Simulation summary

Formula & Symmetry & Case & Functional & Remark & Result & expt. \\
\hline
Al$_2$GeO$_5$ & Pnnm & - & MACE-MPA-0 (machine-learned potential) & - & Debye temperature from elastic constants 661.7 K & - \\
FeSi-type CoSi & - & Bi atom occupying a Co lattice site ($\mathrm{Bi_{Co}}$), 1 out of 16 & HSE06 & - & calculated ε(lowest unoccupied) − ε(highest occupied) 0.000 eV & - \\
Ir4Cu & I4/m & Ag substituting for Cu, 1 in 8 & vdW-DF-cx & doubtful: it includes the strain energy of another functional's geometry & substitution energy 1.1 eV & - \\
Ta$_2$W$_2$SSe$_7$ & P3m1 & Bi atom occupying a Se lattice site ($\mathrm{Bi_{Se}}$) (site 3 of 7), 1 out of 21 & rVV10 & - & average DOS within approximately ±0.4 eV of the Fermi level 0.514 states/eV per atom & - \\
cubic SrRuO$_3$ & - & - & PET-OMat-S (machine-learned potential) & - & average volume per atom 13 Å³ per atom & SrRuO3 (Pnma): volume 12.08 Å³/atom (diffraction) \\
KO$_2$Cl & Cmcm & Te atom occupying a Cl lattice site ($\mathrm{Te_{Cl}}$), 1 out of 8 & SevenNet-0+D3(BJ) (machine-learned potential) & - & substitution energy -1.6 eV & - \\
TaAsO$_5$ & - & slab model of the (100) surface, film thickness ~10 Å, plane indexed on the ordered lattice & r2SCAN & - & CBM depth below vacuum 5.3 eV & - \\
InGa2P3 & P2 & neutral Ga-on-P antisite (next to 2 Ga and 2 In), 24-atom cell, from the pure elements & r²SCAN+D3(BJ) & doubtful & formation enthalpy 2.3 eV & - \\